crystal, symmetry, case, measured, method, formation energy [eV/atom]
trigonal SrMg2N2, "P-3m1, trigonal", -, -, r²SCAN, -0.88
tetragonal MgSnBi2, "I-42d, tetragonal", -, -, r²SCAN+rVV10, -0.03
T2-MgAl2C2, -, -, -, r²SCAN, -0.19
antiperovskite La3AlN, Pm-3m, -, -, GGA-PBEsol, -0.79
β-Ca2SiO4, P21/c, -, "formation enthalpy = -538 kcal/mol (β, single crystal, 298 K)", r²SCAN+rVV10, -3.37
GdB, Cmcm, -, -, r²SCAN+rVV10, -0.43
tetragonal La2Y2O, "P4/mmm, tetragonal", -, -, r²SCAN, -1.15
tetragonal Sr2NiNbO6, "I4/m, tetragonal", -, -, r²SCAN, -2.68
tetragonal RhGa3, "P42/mnm, tetragonal", -, formation enthalpy = -179 kJ/mol (by direct synthesis calorimetry), r²SCAN, -0.43
CuGaSeS, I212121, -, -, r²SCAN, -0.64
monoclinic BaSrNi, "C2/m, monoclinic", -, -, r²SCAN, 0.00
trigonal Fe6Ga2Al, "P-3m1, trigonal", -, -, r²SCAN, -0.07
Ni3In2Se2 shandite, -, -, -, r²SCAN, -0.36
orthorhombic LaCu3, "Cmcm, orthorhombic", -, -, r²SCAN, -0.14
hexagonal ErCo3Ni2, "P6/mmm, hexagonal", -, -, r²SCAN, -0.18
orthorhombic Sc6Co2Al, "Immm, orthorhombic", -, -, r²SCAN, -0.25
orthorhombic Ti3TaN2, "Cmcm, orthorhombic", -, -, r²SCAN, -1.33
Ca2V2O7, P-1, -, formation enthalpy = -3088.6 kJ/mol (298 K), r²SCAN, -3.02
monoclinic Rb4BiAl(IO3)10, "C2, monoclinic", -, -, r²SCANh, -0.77
orthorhombic CsCdAuS2, "Cmme, orthorhombic", -, -, r²SCAN+rVV10, -0.88
triclinic Ca3Ga3N5, "P-1, triclinic", -, -, GGA-PBEsol, -0.77
monoclinic SrZr(AsO4)2, "C2/m, monoclinic", NSP calculation, -, r²SCANh, -2.39
tetragonal ZnPbSb2, "I-42d, tetragonal", -, -, r²SCAN+rVV10, 0.02
2H-SnS2, "P-3m1, trigonal", -, formation enthalpy = -168 kJ/mol (trigonal), rev-vdW-DF2, -0.44
rhombohedral Th3AsN3, "R-3, rhombohedral", -, -, r²SCAN+rVV10, -1.83
monoclinic KZrS2F, "P21/m, monoclinic", -, -, r²SCAN, -2.39
orthorhombic HoNiHg, "Cmcm, orthorhombic", -, -, r²SCAN, -0.51
antiperovskite Co3SnC, -, -, -, r²SCAN, 0.15
cubic Ni6CdSb, "Fm-3m, cubic", -, -, r²SCAN, 0.02
Cu2HgGeSe2S2, C2, -, -, r²SCAN, -0.34
Na2ZnO2, P21/c, -, Na2ZnO2 (phase not stated): formation enthalpy = -188 kcal/mol (298 K), r²SCAN, -1.56
hexagonal CoGa6Sn2, "P-62m, hexagonal", -, -, r²SCAN, 0.04